DFT results

We ran r2SCAN+SOC on Hf₂Ge (I4/mcm) and found that its calculated band-gap energy is 0.00 eV. Measurements on it find a band gap of 0 eV (metallic, no gap).

When BeCN₂ (I4̄m2) is calculated with DFT-LDA, the polycrystalline shear modulus in the Voigt-Reuss-Hill approximation is 33.74 GPa, the Young's modulus (Voigt–Reuss–Hill average) is 93.33 GPa, the elastic constant C11 is 227.6 GPa, the elastic constant C12 is 10.20 GPa and the elastic constant C13 is 91.10 GPa.